Computed values

We ran DFT (r2SCAN) on MgZrNi2Sb2 (I-42d) and found that its V_zz(Sb) is -7.92 ×10²¹ V/m², its antimony electric field gradient (EFG) asymmetry parameter is 0.78, its Sb quadrupolar coupling magnitude is 104 MHz and its highest-frequency Sb NQR line is 28.6 MHz.

When Mg8RuAg2 (C2/m) is calculated with DFT (r2SCAN), the calculated E_g is 0.00 eV.

When KZnBe3F9 (P-6c2) is calculated with DFT (r2SCAN), the shear modulus μ is 23.9 GPa, the Young modulus is 62.3 GPa, the Poisson's ratio (μ) is 0.30, the mass per unit volume is 2.79 g cm⁻³, the bulk modulus is 52.9 GPa and the universal anisotropy is 0.02.

When Mg2SeBr2 (R-3m) is calculated with r2SCAN+rVV10, the compression modulus is 29 GPa.

When Sr8Mn2PtN8 (C2/m) is calculated with DFT (r2SCAN), the maximum integrated spin magnetization within an atomic sphere is 1.24 μB.

We ran DFT (r2SCAN) on Hf2ZrIn (I4/mmm) and found that its real part of the dielectric function at 633 nm is 4.5 and its dielectric loss factor ε″ at 633 nm wavelength is 22.

We ran DFT (r2SCAN) on CaMnGe (P4/nmm) and found that its shear modulus μ is 43.9 GPa, its Young modulus is 105 GPa, its Poisson's ratio (μ) is 0.19, its mass per unit volume is 4.34 g cm⁻³, its bulk modulus is 56.7 GPa and its universal anisotropy is 0.26.

We ran DFT (r2SCAN) on DyOs2Si2 (I4/mmm) and found that its shortest Os–Si distance is 2.38 angstrom and its shortest Dy–Os distance is 3.18 angstrom.

We ran DFT (r2SCAN) on Sr2MgAl3 (R-3m) and found that its Fermi-level DOS projected onto Sr 4d orbitals (per eV per Sr atom) is 0.55 and its Fermi-level DOS projected onto Al 3p orbitals (per eV per Al atom) is 0.51.

We ran DFT (r2SCAN) on SrAu10Al2 (Fmmm) and found that its interband part of Im ε(ω) at a photon energy of 0.5 eV is 97, its interband part of Im ε(ω) at a photon energy of 0.75 eV is 73, its interband part of Im ε(ω) at a photon energy of 1 eV is 58, its interband part of Im ε(ω) at a photon energy of 1.25 eV is 41, its interband part of Im ε(ω) at a photon energy of 1.5 eV is 28 and its interband part of Im ε(ω) at a photon energy of 2 eV is 17.

When monoclinic LaCu6 is calculated with DFT (r2SCAN), the ΔE_f is -0.11 eV per atom.

We ran DFT (r2SCAN) on La2Rh2PtSi3 (Amm2) and found that its plasma frequency is 3.24 eV, its r.m.s. Fermi speed is 4.30 ×10⁵ m/s, its interconnect figure of merit ρλ is 21.4 ×10⁻¹⁶ Ω m², its lowest plasma frequency ω_p is 2.86 eV, its max. plasma freq. is 3.46 eV and its resistivity–mean free path product along the best axis is 18.3 ×10⁻¹⁶ Ω m².

When La4CuAu2Sb8 (I-42m) is calculated with r2SCAN+rVV10, the absorptive part ε_2 of the interband dielectric function averaged from 800 to 2500 nm is 17.

When YV2Ga4 (I4/mmm) is calculated with DFT (r2SCAN), the V_zz(Y) is 6.20 ×10²¹ V/m², the yttrium electric field gradient (EFG) asymmetry parameter is 0.00, the V_zz(V) is -4.48 ×10²¹ V/m², the vanadium electric field gradient (EFG) asymmetry parameter is 0.00, the V quadrupolar coupling magnitude is 5.64 MHz and the highest-frequency V NQR line is 1.21 MHz.

We ran r2SCAN+rVV10 on Cs3B3Se10 (P-1) and found that its atomic volume is 28.5 Å³ per atom. Measurements on Cs3B3Se10 (P-1) find a volume of 28.71 Å³/atom (diffraction).

When LiTl2Pu3O12 (R-3m) is calculated with DFT (r2SCAN), the atomic volume is 16.5 Å³ per atom.